Simulation summary

DFT (PBEsol) predicts that Nb2Pb2BaO8 [R3m] has a mean atomic volume of 16.6 Å^3/atom. PET-OMat-S (machine-learned potential) predicts that ordered Mn2CoSi0.5Ge0.5 [P-4m2] has a mean atomic volume of 11.5 Å^3/atom. r2SCAN+rVV10 predicts that Co4PtNi [P-6m2] has a mean atomic volume of 11.6 Å^3/atom. r2SCAN meta-GGA gives rock-salt yttrium monoselenide a mean atomic volume of 23.9 Å^3/atom. As measured, it has a volume of 23.76 Å³/atom (diffraction).